Compound & Symmetry & System & Functional & Remark & Result & experimental value \\
\hline
LuScTi4Co6 & I4/mmm & at 7.5 GPa & GGA-PBEsol & without LO-TO splitting & highest zone-center phonon 314 cm⁻¹ & - \\
MgH$_{4}$O$_{2}$Br$_{2}$ & C2/m, No. 12 & - & GGA-PBEsol & - & volume 15.6 Å³ per atom & - \\
ScPt$_{2}$In & P4/mmm, No. 123 & - & HSE & - & volume 17.6 Å³ per atom & - \\
ScAl$_{2}$CNO & R-3m, No. 166 & - & r²SCAN+rVV10 & - & hole mass (harmonic mean over directions) 0.430 m_e & - \\
SrCaOTe & P6$_{3}$mc, No. 186 & - & GGA-PBEsol & - & computed band gap 1.39 eV & - \\
beta-gallium oxide & - & - & r²SCAN & without LO-TO splitting & highest zone-center phonon 762 cm⁻¹ & highest zone-centre phonon 766.2 cm⁻¹ (beta (monoclinic), single crystal, Raman spectroscopy) \\
LiInAs & P-3m1, No. 164 & - & GGA-PBEsol & - & formation energy -0.41 eV per atom & - \\
Rb$_{3}$HCl$_{2}$ & P-3m1, No. 164 & - & GGA-PBEsol & - & static dielectric constant 6.4 & - \\